Computed values

With DFT-PBEsol, we obtain for BiMg3Sb in P3m1 ((0001) biaxial strain, ε = -0.8%) a unit-cell parameter a of 4.566 Å, a cell parameter along the c axis of 7.293 Å, a D_calc of 5.089 g/cm^3, a nearest-neighbor distance averaged over all atoms of 2.898 Å, a min. Bi–1NN distance of 2.871 Å and a maximum distance from Bi to its first-shell neighbors of 3.106 Å.
With DFT-PBEsol, we obtain for bcc Mo (at p = 4 GPa) a unit-cell parameter a of 3.116 Å, a D_calc of 10.53 g/cm^3, a nearest-neighbor distance averaged over all atoms of 2.699 Å, a min. Mo–1NN distance of 2.699 Å, a maximum distance from Mo to its first-shell neighbors of 2.699 Å and a ΔV/V0 of -1.378 %. As measured, Mo (Im-3m) at ambient pressure has a = 3.15 Å. As measured, Mo (bcc, Im-3m) at ambient pressure has a density of 10.2 g/cm³ (298 K).
Calculations on O5Ta2 in Pbam ((001) biaxial strain, ε = -2%) with DFT-PBEsol yield a unit-cell parameter a of 5.589 Å, a b lattice parameter of 11.72 Å, a cell parameter along the c axis of 3.550 Å, a D_calc of 6.311 g/cm^3, a nearest-neighbor distance averaged over all atoms of 1.862 Å and a min. O–1NN distance of 1.818 Å. Experiment gives unstrained O5Ta2 (phase not stated) a density of 8.2 g/cm³ (given as specific gravity).
With DFT-PBEsol, we obtain for AsGa2In2P3 in Pmm2 (+2% axial strain in the [100] direction) a unit-cell parameter a of 4.100 Å, a b lattice parameter of 8.066 Å, a cell parameter along the c axis of 5.684 Å, a D_calc of 4.743 g/cm^3, a nearest-neighbor distance averaged over all atoms of 2.434 Å and a min. Ga–1NN distance of 2.374 Å.
Calculations on Ga2B4N3P3 in Cm with DFT-PBEsol yield a unit-cell parameter a of 11.52 Å, a b lattice parameter of 3.043 Å, a cell parameter along the c axis of 7.545 Å, a D_calc of 4.152 g/cm^3, a nearest-neighbor distance averaged over all atoms of 1.766 Å and a conventional unit cell angle β of 106.1 degrees.
Calculations on AlAsBiGa in I212121 ((001) biaxial strain, ε = -2%) with DFT-r2SCAN yield a unit-cell parameter a of 5.897 Å, a b lattice parameter of 5.902 Å, a cell parameter along the c axis of 12.15 Å, a D_calc of 5.977 g/cm^3, a nearest-neighbor distance averaged over all atoms of 2.525 Å and a min. Al–1NN distance of 2.463 Å.
Calculations on S3Ti in P21/m ((001) biaxial strain, ε = -1.5%) with PBE+D3(BJ) yield a unit-cell parameter a of 4.824 Å, a b lattice parameter of 3.324 Å, a cell parameter along the c axis of 8.719 Å, a D_calc of 3.447 g/cm^3, a nearest-neighbor distance averaged over all atoms of 2.245 Å and a min. Ti–1NN distance of 2.445 Å. In experiments on S3Ti (P21/m), a = 4.948, b = 3.379, c = 8.748 Å (single crystal, single-crystal X-ray diffraction, on the paper's own axes). In experiments on unstrained S3Ti (P21/m), the density is 3.22 g/cm³ (pycnometry).
With DFT-PBE, we obtain for Ba2O9SrTi3 in Cmmm (-0.75% axial strain in the [001] direction) a unit-cell parameter a of 5.664 Å, a b lattice parameter of 16.98 Å, a cell parameter along the c axis of 3.964 Å, a D_calc of 5.662 g/cm^3, a nearest-neighbor distance averaged over all atoms of 2.153 Å and a min. Ti–1NN distance of 1.982 Å.
Calculations on Mn3Pd20P6 in Fm-3m with DFT-PBE yield a unit-cell parameter a of 12.07 Å. Measurements on it find a = 11.956 Å.
Calculations on Mo3ReS6Se2 in P3m1 with PBE+D3(BJ) yield a unit-cell parameter a of 3.160 Å, a cell parameter along the c axis of 24.46 Å, a D_calc of 6.469 g/cm^3, a nearest-neighbor distance averaged over all atoms of 2.419 Å, a min. S–1NN distance of 2.365 Å and a maximum distance from S to its first-shell neighbors of 2.403 Å.
With DFT-PBE, we obtain for HfNb2O8Zr in P-4m2 a unit-cell parameter a of 3.586 Å, a cell parameter along the c axis of 10.32 Å, a D_calc of 7.301 g/cm^3, a nearest-neighbor distance averaged over all atoms of 2.055 Å, a min. Nb–1NN distance of 2.041 Å and a maximum distance from Nb to its first-shell neighbors of 2.044 Å.
Calculations on CaCo2F7Na in Imma with PBE+U yield a unit-cell parameter a of 7.340 Å, a b lattice parameter of 7.522 Å and a cell parameter along the c axis of 10.45 Å.
With PBE+D3(BJ), we obtain for ReS3SeSn in P3m1 ((0001) biaxial strain, ε = +1.5%) a unit-cell parameter a of 3.497 Å, a cell parameter along the c axis of 23.44 Å, a D_calc of 6.422 g/cm^3, a nearest-neighbor distance averaged over all atoms of 2.533 Å, a min. S–1NN distance of 2.431 Å and a maximum distance from S to its first-shell neighbors of 2.603 Å.
With DFT-PBEsol, we obtain for FeMnO6Sb2 in R3 (+3% axial strain in the [0001] direction) a unit-cell parameter a of 5.517 Å, a cell parameter along the c axis of 14.05 Å, a D_calc of 6.056 g/cm^3, a nearest-neighbor distance averaged over all atoms of 1.949 Å, a min. Mn–1NN distance of 1.903 Å and a maximum distance from Mn to its first-shell neighbors of 2.032 Å.
With DFT-PBEsol, we obtain for Cd3MgO6Zn2 in P3m1 a unit-cell parameter a of 3.402 Å, a cell parameter along the c axis of 16.75 Å, a D_calc of 5.819 g/cm^3 and a nearest-neighbor distance averaged over all atoms of 2.048 Å.
With DFT-PBE, we obtain for AsMnNaO4 in Pnma (remark: not the ground state) a unit-cell parameter a of 10.90 Å, a b lattice parameter of 6.478 Å, a cell parameter along the c axis of 5.234 Å, a D_calc of 3.896 g/cm^3, a nearest-neighbor distance averaged over all atoms of 1.866 Å and a min. As–1NN distance of 1.703 Å. In experiments on it, a = 10.853, b = 6.383, c = 5.157 Å (diffraction, on the paper's own axes).
With DFT-PBE, we obtain for ordered Ta5Ge1.5Si1.5 in Fmm2 (+1% axial strain in the [001] direction) a unit-cell parameter a of 5.162 Å, a b lattice parameter of 14.19 Å, a cell parameter along the c axis of 14.43 Å, a D_calc of 13.27 g/cm^3, a nearest-neighbor distance averaged over all atoms of 2.641 Å and a min. Ta–1NN distance of 2.572 Å.
Calculations on AlBNP in Pmc21 with DFT-PBEsol yield a unit-cell parameter a of 3.222 Å, a b lattice parameter of 5.719 Å, a cell parameter along the c axis of 5.000 Å, a D_calc of 2.984 g/cm^3 and a nearest-neighbor distance averaged over all atoms of 1.774 Å.
With DFT-PBE, we obtain for AgCoCu2 in P4/mmm a unit-cell parameter a of 2.665 Å, a cell parameter along the c axis of 7.461 Å, a D_calc of 9.209 g/cm^3, a nearest-neighbor distance averaged over all atoms of 2.562 Å, a min. Co–1NN distance of 2.528 Å and a maximum distance from Co to its first-shell neighbors of 2.665 Å.
With DFT-PBE, we obtain for GeSi9TaW4 in I4mm a unit-cell parameter a of 3.250 Å, a cell parameter along the c axis of 39.93 Å, a D_calc of 9.780 g/cm^3 and a nearest-neighbor distance averaged over all atoms of 2.628 Å.
Calculations on cubic AlLaO3 ((111) biaxial strain, ε = +1%) with DFT-PBEsol yield a unit-cell parameter a of 3.791 Å, a D_calc of 6.520 g/cm^3, a nearest-neighbor distance averaged over all atoms of 2.050 Å, a min. O–1NN distance of 1.895 Å, a maximum distance from O to its first-shell neighbors of 1.895 Å and a (111) out-of-plane strain of -0.471 %. As measured, unstrained AlLaO3 (cubic perovskite, Pm-3m) has a = 3.791 Å. As measured, unstrained AlLaO3 (rhombohedral perovskite, R-3c) has a density of 6.51 g/cm³.
Calculations on C2GeMn6Zn in P4/mmm (+1.5% axial strain in the [001] direction) with DFT (LDA) yield a unit-cell parameter a of 3.712 Å, a cell parameter along the c axis of 7.576 Å, a D_calc of 7.820 g/cm^3, a nearest-neighbor distance averaged over all atoms of 2.016 Å, a min. Zn–1NN distance of 2.625 Å and a maximum distance from Zn to its first-shell neighbors of 2.709 Å.
With DFT-PBEsol, we obtain for CaO6SrTi2 in P4mm ((001) biaxial strain, ε = +1.2%) a unit-cell parameter a of 3.902 Å, a cell parameter along the c axis of 7.743 Å, a D_calc of 4.499 g/cm^3, a nearest-neighbor distance averaged over all atoms of 2.046 Å and a (001) out-of-plane strain of -1.227 %.
With DFT-PBEsol, we obtain for ordered InP0.5Sb0.5 in P3m1 ((11-20) biaxial strain, ε = -0.5%) a unit-cell parameter a of 4.356 Å, a cell parameter along the c axis of 7.184 Å, a D_calc of 5.353 g/cm^3, a nearest-neighbor distance averaged over all atoms of 2.615 Å, a min. In–1NN distance of 2.546 Å and a maximum distance from In to its first-shell neighbors of 2.814 Å.